At the PBE+D3(BJ) level, AlGaIn2O6 (Cm, monoclinic) shows a theoretical direct band gap of 1.695 eV.
According to r2SCAN, Ta6NbC7 (R-3m) (at 6 GPa) has a length of lattice vector a of 3.143 Å, a c-axis length of 53.88 Å, a crystallographic density Dx of 13.65 g/cm3, a mean nearest-neighbour distance of 2.219 Å, a shortest C–neighbor distance in the first coordination shell of 2.209 Å and a first-shell C bond distance (max.) of 2.234 Å.
At the PBEsol level, NbTaNa2O6 (R3, rhombohedral) shows a K0 of 128 GPa.
According to PBE+U, Ba2MnFeO5 (Fmmm) has an atomic volume of 15.7 Å3/atom.
At the AM05 level, GaIn4AsSb4 (R-3m, rhombohedral) shows an average DOS within approximately ±0.2 eV of the Fermi level of 0.600 states/eV per atom.
According to PET-OMAD-S (machine-learned potential), MoPAs (Cmc2_1, orthorhombic) has a K0 of 165 GPa.
At the TASK level, CaTe2 (Pa-3) shows a theoretical energy gap of 2.46 eV.
According to PBEsol, Al2TaNbS8 (C2) (+3% biaxial strain in the (001) plane) has a theoretical energy gap of 1.47 eV.
According to LDA, TaMoS2Se2 (P3m1) has an atomic volume of 18.9 Å3/atom.
When unstrained HfSiO4 (I41/amd) is measured, the highest zone-centre phonon is 1018 cm⁻¹ (Raman spectroscopy). According to AM05, HfSiO4 (Cmmm, orthorhombic) (+2.4% (001) biaxial strain) (remark: without LO-TO splitting) has a highest optical phonon frequency at Γ of 802 cm^-1.
When unstrained V2O3 (R-3c) is measured, the density is 4.84 g/cm³ (specific gravity). When unstrained V2O3 (corundum, R-3c) is measured, a = 4.952, c = 14.005 Å (298 K). According to PBE, corundum-type V2O3 (R-3c) (-1% uniaxial strain along [1-100]) has a c-axis length of 14.21 Å, a crystallographic density Dx of 5.070 g/cm3, a mean nearest-neighbour distance of 1.968 Å, a shortest O–neighbor distance in the first coordination shell of 1.967 Å, a first-shell O bond distance (max.) of 2.049 Å and an average strain perpendicular to the loading direction of 0.321 %.
According to LDA, VSeTe (P-3m1) (P-3m1 order with 10% unlike pairs) has an average DOS within approximately ±0.4 eV of the Fermi level of 0.743 states/eV per atom, a spin polarisation of the electronic states near the Fermi level of -10.78 % and a maximum site-projected spin moment of 0.540 μ_B.
According to LDA (VWN), Fe2PBr (P4mm) (no spin) has an average DOS within approximately ±0.4 eV of the Fermi level of 0.896 states/eV per atom.
According to PBE, GdLaO2Te (P3m1, trigonal) has an atomic volume of 21.3 Å3/atom.
At the PBE level, NiCu2Zn (P4/mmm) shows a lowest optical-branch frequency at the BZ center (negative for an imaginary mode) of 158.6 cm^-1.
According to PBE+U, MnAg2F5 (C2/c, monoclinic) has a length of lattice vector a of 11.15 Å, a b of 5.624 Å, a c-axis length of 8.168 Å and a conventional-cell β of 111.9 degrees.
According to PBEsol, PbHgSSe (Pmm2, orthorhombic) (remark: doubtful: the gap is so narrow that the bands may be inverted) has a harmonic mean of the directional hole effective masses of 0.871 m_0.
According to TPSS, AlGa2LuO6 (Cm, monoclinic) has a theoretical direct band gap of 2.989 eV.
At the r2SCAN+D3(BJ) level, SbGaS2Te (Imm2, orthorhombic) (at p = 4 GPa) (remark: doubtful: the gap is so narrow that the bands may be crossed or inverted) shows a theoretical direct band gap of 0.102 eV.
At the MACE-MPA-0+D3(BJ) (machine-learned potential) level, Zr3HfO8 (P1, triclinic) shows a K0 of 180 GPa.
According to MACE-MPA-0 (machine-learned potential), FeIr3Ni3Ge (P4mm) (remark: not the ground state) has an atomic volume of 13.0 Å3/atom.
In experiments on unstrained Si3N4 (P63/m), the electronic permittivity is 4. According to RPBE, β-Si3N4 (P6_3/m, hexagonal) (biaxially strained by -2.4% in the (0001) plane, cell otherwise fixed) has an average ε∞ of 4.174.
At the PBEsol level, MoWNbC3 (P-6m2, hexagonal) (P-6m2 site ordering, fraction of unlike pairs = 0%) (remark: doubtful) shows an E − E(P3m1 ordering) of 10.77 meV atom⁻¹.
According to rev-vdW-DF2, MoWTe4 (P-6m2, hexagonal) (-0.8% (0001) biaxial strain) has a strain perpendicular to the (0001) plane of 0.415 %.